Computed values

1. β-Ge3N4 (P63/m), (0001) surface, 7.8 Å film: PBEsol (remark: doubtful: it includes the strain energy of another functional's geometry) surface energy per unit area 2.16 J m-2
2. InGaS₂ (R3m, #160): PBE+D3(BJ) E_form -0.64 eV atom⁻¹
3. AlVC₂ (P6₃mc, #186), point defect Va_V⁰, periodic cell with 32 atoms: PBEsol mean radial displacement of the defect's first coordination shell (positive outward) 0.228 Å, maximum host-atom displacement 0.455 Å
4. Li₄AlTaO₆ (Amm2, #38): PBEsol calculated direct gap Eg,dir 3.634 eV
5. B1 TiC, (110) face, 12.3 Å thin film: LDA (remark: doubtful: it includes the strain energy of another functional's geometry) surface energy per unit area 4.11 J m-2; vs experiment: TiC (Fm-3m): mean surface energy 1.19 J/m² (face)
6. Sc2InAlN4 (P2/m), under -0.5% of biaxial strain in the (001) plane (on the ordered crystal's own axes): LDA calculated maximum gap around the Fermi energy 1.307 eV, calculated E_gap (HOMO-LUMO) 1.307 eV
7. anatase TiO₂ (I4₁/amd, #141): PBEsol calculated direct gap Eg,dir 2.478 eV; vs experiment: smallest direct gap 3.98 eV (anatase, experiment quoted from earlier work)
8. ZrTiMoN₃ (Pm, #6): PBE near-Fermi-level density of states (DOS, window half-width ≈ 0.4 eV) 0.373 states/eV per atom